Formula	Symmetry	Case	Functional	Remark	Result	lab value
GaAl4P5	Imm2	-	DFT (r2SCAN)	-	calculated min. direct gap 1.962 eV	-
PaPt₃	P6₃/mmc	-	MACE-MPA-0 (machine-learned potential)	without LO-TO splitting	highest Γ-point phonon frequency 147 1/cm	-
In₂GaSb₃Te₉	-	2D sheet	RPBE	doubtful: it includes the strain energy of another functional's geometry	ΔHf -0.17 eV atom⁻¹	-
CdGa₂O₄	R3m	-	DFT (PBEsol)	-	theoretical density 6.279 g/cm³; mean NN distance 1.961 Å; a 5.958 Å; c-axis lattice parameter 16.30 Å; Cd–neighbour distance averaged over the 4 closest atoms 2.249 Å	CdGa2O4 (spinel, Fd-3m): density 6.62 g/cm³ (X-ray density)
SnSiO4	Cmmm	-	rVV10	-	K0 221 GPa	-
ordered K₀.₅Na₀.₅Ta₀.₅Nb₀.₅O₃	Pmmm	-	hybrid DFT (HSE06)	doubtful: it includes the strain energy of another functional's geometry	energy of mixing ΔE_mix (reference states: K₂TaNbO₆ and Na₂TaNbO₆, both in space group P4/mmm) 1.324 meV/atom	-
ordered In₀.₅Sc₀.₂₅Al₀.₂₅N(010) surface	Cm	d_slab = 8.6 Å	HSEsol	-	E_vac − E_VBM 5.47 eV	-
ordered Ge₀.₅Si₂.₅N₄	Pm	neutral vacant N site (site 4 of 8), pure-element reservoirs, 28-atom supercell	DFT (PBE)	doubtful: it includes the strain energy of another functional's geometry	energy of formation 2.86 eV	-
CoIrPdNi₅Si₈	Pm	-	MACE-MPA-0 (machine-learned potential)	-	K0 164 GPa	-
W₂Mo	P3̄m1	neutral Mo-on-W antisite, supercell size: 27 atoms, chemical potential limit: Mo-rich	PET-OMAD-S (machine-learned potential)	-	energy of formation -0.01 eV	-
SnPt₃S₈	P3̄m1	-	PET-OMat-S+D3(BJ) (machine-learned potential)	without LO-TO splitting	highest Γ-point phonon frequency 340 1/cm	-
Au(110) surface	Im3̄m	d_slab = 11.5 Å	DFT (r2SCAN)	doubtful: it includes the strain energy of another functional's geometry	specific surface energy 0.86 J/m^2	Au (Fm-3m): mean surface energy 1.4 J/m² (solid-vapor)
cubic ZnIn₂S₄	Fd3̄m	-	DFT (PBE)	-	a 10.74 Å; theoretical density 4.535 g/cm³; mean NN distance 2.473 Å; Zn–neighbour distance averaged over the 4 closest atoms 2.407 Å	a = 10.622 Å, density 4.74 g/cm³ (spinel, prepared at 40 kbar and 670 K, quenched)
ordered BiSI₀.₇₅Cl₀.₂₅	Pm	-	PBEsol+D3(BJ)	doubtful: it includes the strain energy of another functional's geometry	energy of mixing ΔE_mix (reference states: BiSCl and BiSI, both in space group Pnma) 7.860 meV/atom	-
TaVRu2	P4/mmm	-	DFT (PBEsol)	-	ΔHf -0.27 eV atom⁻¹	-
YInGe2O7	C2	-	DFT (LDA)	-	ΔHf -2.40 eV atom⁻¹	-